{"formula": "YWN3", "sg": "R3c", "case": "at 5 GPa", "xc": "PET-OMat-S+D3(BJ) (machine-learned potential)", "atomic volume [Å3/atom]": 11.8}
{"formula": "NiSi", "sg": "Fm-3m", "xc": "DFT (r2SCAN)", "atomic volume [Å3/atom]": 13.0, "measured": "NiSi (Pnma): volume 12.10 Å³/atom (diffraction)"}
{"formula": "Cu2 Pt1 Sc3", "sg": "P2/m", "xc": "DFT-PBEsol", "atomic volume [Å3/atom]": 16.8}
{"formula": "Au1 Pd4", "sg": "Immm", "case": "+1.5% biaxial strain parallel to (010)", "xc": "DFT-PBEsol", "atomic volume [Å3/atom]": 15.1}
{"formula": "Al3 Ir4 Ti1", "sg": "I4/mmm", "xc": "DFT-PBEsol", "atomic volume [Å3/atom]": 13.8}
{"formula": "Al1 Ge2 Sb1", "sg": "I-42d", "case": "+0.8% biaxial strain parallel to (001)", "xc": "HISS", "atomic volume [Å3/atom]": 26.3}
{"formula": "Ag3 Eu1 Ga1", "sg": "I4mm", "xc": "PBEsol+U", "atomic volume [Å3/atom]": 21.1}
{"formula": "Mn1 Pd5", "sg": "Cmmm", "xc": "DFT (r2SCAN)", "atomic volume [Å3/atom]": 14.9}